Formula & Symmetry & System & Functional & Remark & Result & experiment \\
\hline
Li2LuMg(1 1 0) slab & Fm-3m, No. 225 & 12.5 Å film & PBE & - & average DOS within approximately ±0.2 eV of the Fermi level 1.046 states/eV per atom & - \\
calcium sulfite (CaSO3) & Pnma, No. 62 & - & PBE & - & calculated E_g 4.39 eV & - \\
In5Au4Ag & Pm, No. 6 & - & r2SCAN & doubtful: the cell and its end members may not have kept one structure & mixing energy relative to AgIn and AuIn in the Pm structure -28.91 meV per atom & - \\
germanium(IV) nitride (Ge3N4) & I-43d, No. 220 & neutral fluorine at an interstitial site (F(i)), 28-atom cell, Ge-rich & PBE+D3(BJ) & doubtful: it includes the strain energy of another functional's geometry & energy of formation 1.35 eV & - \\
HfTaCrN3 & Imm2 & (010) surface, 6.5 Å film & PBEsol & - & net magnetization 0.39 μ_B/atom & - \\
HgMgSeTe & R3m, No. 160 & neutral hydrogen at an interstitial site (H(i)), 28-atom cell, from the pure elements & PBEsol & doubtful & energy of formation 1.31 eV & - \\
ordered W0.5Mo0.5Se2 & Cm, No. 8 & 2D sheet, 2 layers & PBE0@PBE & - & calculated lowest direct band-gap energy E_dir 2.581 eV & bulk W0.5Mo0.5Se2 (alloy, P63/mmc): smallest direct gap 1.6 eV (80 K, reflectance) \\
1T-HfSe2 & P-3m1 & sheet, 3 layers & LDA & - & electron affinity (EA) 5.28 eV & - \\
TiHf3CN3 & P4mm, No. 99 & - & PBE & - & elastic stiffness constant C33 531.6 GPa; elastic stiffness constant C44 147.3 GPa; ν (Hill average) 0.223; isotropic aggregate V_P 6.474 km s⁻¹; polycrystalline transverse sound velocity 3.865 km s⁻¹; elastic Debye temperature θ_D 564.7 K & - \\
MgCd2Se3(1 0 0) slab & I-4m2, No. 119 & 10.7 Å film & HSE06@PBE & - & electron affinity (EA) 3.94 eV & - \\
CdMgTeSe & I212121, No. 24 & - & PBEsol & - & heat of formation -0.73 eV/atom & - \\
TaMoSe4 & P-6m2 & neutral Mo vacancy, 24-atom cell, from the pure elements & PET-OMAD-S (machine-learned potential) & doubtful: it includes the strain energy of another functional's geometry & energy of formation 5.05 eV & - \\
ordered Si0.625Ge0.375 & P-43m, No. 215 & - & PBE & - & density 3.456 g/cm³; average nearest-neighbour interatomic distance 2.395 angstrom; lattice constant a 5.563 angstrom; avg. distance from Ge to its 4 NNs 2.418 angstrom; avg. distance from Si to its 4 NNs 2.403 angstrom & - \\
Sn2S3Te & P3m1 & - & PBE+D3(BJ) & - & average DOS within approximately ±0.4 eV of the Fermi level 0.253 states/eV per atom & - \\
corundum-type gallium(III) oxide & - & - & PBE+D3 & - & calculated lowest direct band-gap energy E_dir 2.553 eV & smallest direct gap 5.3 eV (α (corundum)) \\
Y3Sc2AlN6 & P3m1 & - & PBE & - & heat of formation -1.59 eV/atom & - \\